crystal & symmetry & system & functional & remark & result & measured \\
\hline
In2Ga2Sb3As & Pmm2, No. 25 & - & PET-MAD-S 1.6 (machine-learned potential) & - & VRH shear modulus G 25.43 GPa; isotropic Young's modulus in the Voigt–Reuss–Hill (VRH) scheme 64.76 GPa & - \\
hcp V & P63/mmc & - & LDA+SOC & doubtful & mean carrier speed at the Fermi energy 3.146 10⁵ m/s & - \\
Co4GeSi3 & R3, No. 146 & at 4 GPa & LDA & - & V/N 10.5 Å³/atom & - \\
Bi2O2Se & I4/mmm & +1.5% uniaxial strain along [001] & PBE+D3(BJ) & without LO-TO splitting & ω_max(Γ) 442 cm-1 & - \\
LaNi2Si2 & I4/mmm, No. 139 & at 3 GPa & PBE & - & V/N 16.0 Å³/atom & - \\
As4Se3S3 & - & nanosheet & PBEsol & doubtful: it relaxed to a cell whose proportions differ from the given one's by over 8% & E_vac − E_VBM 5.36 eV & - \\
B2 ScAg & - & - & MACE-MPA-0 (machine-learned potential) & - & polycrystalline longitudinal sound velocity 4.337 km/s; S-wave velocity of the polycrystalline material 2.334 km/s; Debye temperature from elastic constants 283.7 K & - \\
lonsdaleite (carbon) & - & +2% biaxial strain in the (0001) plane & LCBOP (force field) & without LO-TO splitting & ω_max(Γ) 1280 cm-1 & unstrained C (diamond, Fd-3m): highest zone-centre phonon = 1332 cm⁻¹ (single crystal, Raman) \\
GeSc2Se2Te2 & I-4m2, No. 119 & +2.25% uniaxial strain along [100] & PBE & - & V/N 27.1 Å³/atom & - \\
molybdenum diselenide (MoSe2) & - & nanosheet, on the lattice of MoS2 & Stillinger-Weber (force field) & without LO-TO splitting & ω_max(Γ) 398 cm-1 & - \\
Al4P3As & Pm, No. 6 & - & LDA & doubtful & electron band mass 0.32 mₑ & - \\
HfVO4 & Cmmm, No. 65 & -0.8% uniaxial strain along [100] & PBEsol & - & length of lattice vector a 6.476 Å; unit-cell edge length b 6.585 Å; lattice parameter c 3.093 Å; theoretical density 7.388 g/cm3; average nearest-neighbour interatomic distance 1.945 Å; shortest center-to-vertex distance in the O coordination polyhedron 1.897 Å & - \\
rutile titania & P4_2/mnm, No. 136 & - & PBEsol & - & theoretical density 4.270 g/cm3; average nearest-neighbour interatomic distance 1.944 Å; length of lattice vector a 4.594 Å; lattice parameter c 2.943 Å; minimum nearest-neighbour distance for Ti 1.944 Å & density = 4.25 g/cm³ (rutile, from X-ray cell), a = 4.593 Å (rutile) \\
CdHg2Zn2Te5 & Imm2 & +1.5% uniaxial strain along [100] & PBEsol & - & d_max from Zn to its first coordination shell 2.673 Å; average transverse strain -0.481 % & - \\
scandium aluminate (ScAlO3) & R3c, No. 161 & - & RPBE & - & c13 81.58 GPa; c33 242.4 GPa; c44 95.50 GPa; Hill-averaged Poisson ratio 0.257; polycrystalline longitudinal sound velocity 8.768 km/s; S-wave velocity of the polycrystalline material 5.018 km/s & ScAlO3 (Pnma): transverse speed of sound = 4.86 km/s (polycrystal, bulk density 4.15 g/cm3); ScAlO3 (perovskite, Pnma): longitudinal speed of sound = 10.08 km/s (isotropic aggregate value) \\
Ni4GeSi3 & P2_1, No. 4 & - & PET-OMat-S (machine-learned potential) & doubtful: it relaxed to a cell whose proportions differ from the given one's by over 8% & lowest zone-centre optic mode frequency (negative when imaginary) 97.39 cm-1 & - \\
Ca2ZnO2Cl2 & I4/mmm, No. 139 & at 15 GPa & PBE0@PBE & - & calculated direct gap Eg,dir 6.268 eV & - \\
L12 MnNi3 & Pm-3m, No. 221 & - & PBE & - & E_form -0.11 eV per atom & - \\
TiSi2O6 & C2, No. 5 & - & PET-MAD-S 1.6 (machine-learned potential) & - & V/N 14.4 Å³/atom & - \\
Ga3AlAs3Bi & Pm & - & GFN1-xTB (tight binding) & - & V/N 26.8 Å³/atom & - \\
γ-HMnO2 & P2_1/c, No. 14 & - & PBE & doubtful: the k-points may have missed a band edge, or a crossing of bands & calculated direct gap Eg,dir 1.137 eV & - \\
Zn3S2Se & P3m1, No. 156 & at 3 GPa & GW (G0W0 from PBEsol) & - & calculated direct gap Eg,dir 2.740 eV & - \\
LaCuOSe & P4/nmm & +3% biaxial strain in the (001) plane & PBEsol & - & strain energy 13.62 meV atom⁻¹; average in-plane normal stress (+ tensile, − compressive) 4.058 GPa & - \\
Mg2GeSiO6 & Cc & +1.2% uniaxial strain along [010] & r²SCAN & - & V/N 11.3 Å³/atom & - \\